Task: estimate the DFT-PBEsol result for Zr10AlGaSb6 in P-31m.
Answer: volume 21 Å³ per atom

Q: What does r2SCAN+D3(BJ) give for monoclinic tungsten molybdenum rhenium sulfide (WMo2ReS8) in #8 ([010] axis strained uniaxially by -4.5%)?
A: The lattice constant a is 25.51 Å, the lattice constant b is 3.021 Å, the lattice constant c is 5.557 Å, the density is 6.501 g/cm³, the mean distance to the nearest neighbour is 2.379 Å and the shortest distance from Re to its first shell of neighbours is 2.375 Å.

Task: estimate the PET-OMat-S (machine-learned potential) result for InAlN2 in R-3m (on the lattice of ScAlN2).
Answer: bulk modulus 271 GPa

Task: estimate the PBE+D3(BJ) result for monoclinic titanium chloride (TiCl4) in #15 (remark: without LO-TO splitting).
Answer: top optical phonon 442 cm⁻¹

Q: What does RPBE give for monoclinic silver copper germanide (AgCu2Ge) in #6?
A: The density of states within about 0.2 eV of the Fermi level is 0.263 states/eV per atom.

Q: What does DFT-PBE give for Co4In3Al7 in P63/mmc?
A: The volume is 15 Å³ per atom.

Task: estimate the LAK result for monoclinic lithium tantalum oxide (Li5TaO5) in #12 (remark: doubtful).
Answer: hole mass (harmonic mean over directions) 1.922 m_e

Q: What does PET-OMat-S (machine-learned potential) give for tetragonal Ag-Pb compound AgPb3 in #139 ((100) in-plane biaxial strain of -1.5%)?
A: The volume is 28 Å³ per atom.

Task: estimate the EAM (force field) result for trigonal Cu-Al compound Cu2Al3 in #164 ((0001) in-plane biaxial strain of -0.8%) (remark: without LO-TO splitting).
Answer: top optical phonon 307 cm⁻¹

Q: What does PET-OMat-S (machine-learned potential) give for SiSn in Fm-3m?
A: The energy relative to the P3m1 structure is 202.6 meV/atom.

Task: estimate the DFT-PBEsol result for orthorhombic indium gallium phosphide (In2GaP3) in #44 ([010] axis strained by +1.6%, remaining dimensions unchanged).
Answer: mean electron mass 0.06 electron masses

Q: What does DFT-PBEsol give for trigonal cadmium lead selenide (Cd5PbSe6) in #164?
A: The calculated band gap is 0.0 eV.

When unstrained SrSe (Fm-3m) is measured, the zone-centre TO phonon is 141 cm⁻¹.
Task: estimate the DFT-PBE result for SrSe in Fm-3m (on the lattice of CaSe) (remark: without LO-TO splitting).
Answer: top optical phonon 179 cm⁻¹

Q: What does revPBE give for monoclinic iron manganese oxide (FeMnO2) in #12?
A: The energy of formation is -1.2 eV per atom.

Q: What does CHGNet 0.3.0+D3(BJ) (machine-learned potential) give for monoclinic sodium iron oxide (NaFeO2) in #12 ((001) in-plane biaxial strain of -2%) (remark: doubtful)?
A: The energy relative to the unstrained cell is 5.908 meV/atom and the mean in-plane stress, positive in tension is -4.687 GPa.

Q: What does PET-MAD-S 1.6+D3(BJ) (machine-learned potential) give for orthorhombic AlB3N4 in #44?
A: The volume is 10 Å³ per atom.

Task: estimate the DFT-PBE result for tetragonal Ti-W compound TiW in #123.
Answer: net moment 0.2 μB per atom

Q: What does DFT-PBEsol give for orthorhombic tungsten molybdenum silicide (WMo2Si6) in #21 ([010] axis strained uniaxially by -4.5%)?
A: The volume is 13 Å³ per atom.

Q: What does PW91 give for orthorhombic YScTa2Ga4As4 in #21 ([100] axis strained uniaxially by +2%)?
A: The density of states within about 0.4 eV of the Fermi level is 0.443 states/eV per atom.

Measurements on TiO2 (I41/amd) find an electron mass of 1 m_e (anatase, smallest effective mass, slightly oxygen-deficient).
Q: What does DFT-PBEsol give for anatase TiO2?
A: The mean electron mass is 0.56 electron masses.

Task: estimate the DFT-PBE result for hexagonal barium manganese oxide (BaMnO3) in #186 (spins antiparallel between neighbouring (0001) planes).
Answer: net moment 0.0 μB per atom

Q: What does HSE06@PBE give for orthorhombic hafnium tin oxide (HfSnO4) in #65 ([001] axis strained uniaxially by +2.4%)?
A: The calculated smallest direct gap is 4.051 eV.

Q: What does DFT-PBE give for hexagonal tantalum tungsten carbide (TaW3C2) in #194 ((10-10) in-plane biaxial strain of -2.25%)?
A: The density of states within about 0.4 eV of the Fermi level is 0.668 states/eV per atom.

Q: What does DFT-PBEsol give for SnGeO4 in Cmmm?
A: The volume is 11 Å³ per atom.

Task: estimate the DFT-PBEsol result for monoclinic ordered In0.5Ga0.5P in #8 ((001) in-plane biaxial strain of +0.5%).
Answer: energy relative to the unstrained cell 0.412 meV/atom and mean in-plane stress, positive in tension 0.643 GPa

Q: What does WC give for orthorhombic Mn-Pt-Ni compound MnPtNi2 in #47 (remark: not the ground state)?
A: The density of states within about 0.2 eV of the Fermi level is 1.422 states/eV per atom, the mean Fermi velocity is 2.144 10⁵ m/s, the spin polarisation near the Fermi level is 19.65 % and the largest spin moment on one atom is 3.097 μB.

Q: What does PET-OMat-S (machine-learned potential) give for trigonal Ga6NP2As3 in #156?
A: The volume is 21 Å³ per atom.

Task: estimate the DFT-r2SCAN result for orthorhombic cadmium iron nickel oxide (CdFeNiO4) in #63.
Answer: net moment 0.3 μB per atom

Task: estimate the DFT-PBE result for Nd3CoAlS7 in P63.
Answer: volume 22 Å³ per atom

In the lab, CsPbBr3 (Pnma) shows a hole mass of 0.24 m_e (single crystal, angle-resolved photoelectron spectroscopy).
Q: What does PBE+D3 give for alpha-CsPbBr3?
A: The hole mass (harmonic mean over directions) is 0.155 m_e.

Task: estimate the DFT-PBE result for trigonal aluminum bismuth oxide (AlBiO4) in #152.
Answer: volume 17 Å³ per atom

Q: What does DFT-HSE06 give for Pb3Se2Te in I4/mmm?
A: The calculated band gap is 0.7 eV.